{"compound": "12R-PbI₂", "expt.": "PbI2 (P-3m1): band gap 2.3 eV", "method": "hybrid DFT (HSE06)", "computed minimum vertical gap between the valence and conduction bands [eV]": 2.94}
{"compound": "trigonal rubidium sodium tungsten oxide (Rb₃NaW₂O₈)", "space_group": "P3̄m1, no. 164", "method": "hybrid DFT (HSE06)", "computed minimum vertical gap between the valence and conduction bands [eV]": 6.43, "calculated density [g/cm3]": 4.80, "ΔE vs. competing phases [meV atom⁻¹]": 3}
{"compound": "ZnFeSiO4", "space_group": "Imma", "method": "r2SCAN+U", "formation energy [eV atom⁻¹]": -2.22}
{"compound": "trigonal sodium calcium lutetium fluoride (NaCaLuF₆)", "space_group": "P3, no. 143", "method": "hybrid DFT (HSE06)", "cell volume per atom [Å^3/atom]": 12.1}
{"compound": "cubic Li-Hf-Pt-In compound LiHfPtIn", "space_group": "F4̄3m, no. 216", "method": "DFT-PBE", "magnetization M [μB/atom]": 0.00}
{"compound": "rhombohedral RbGeCl₃", "space_group": "R3c, no. 161", "expt.": "RbGeCl3 (P21/m): optical gap 3.9 eV (powder, UV-visible absorption edge)", "method": "DD-RSH-CAM with spin-orbit coupling", "computed bandgap [eV]": 3.46}
{"compound": "monoclinic lithium molybdenum oxide (Li₄Mo₅O₁₀)", "space_group": "C2, no. 5", "method": "r2SCAN+U", "computed bandgap [eV]": 1.15}
{"compound": "AgCr2Te4", "space_group": "Fd-3m", "method": "DFT-PBE", "largest atom-resolved magnetic moment [μ_B]": 2.93, "saturation magnetic polarisation J_s [T]": 0.34, "absolute DOS spin polarization at E_F [%]": 37, "ferromagnetic stabilization energy relative to the lowest competing magnetic order [meV per magnetic atom]": 39}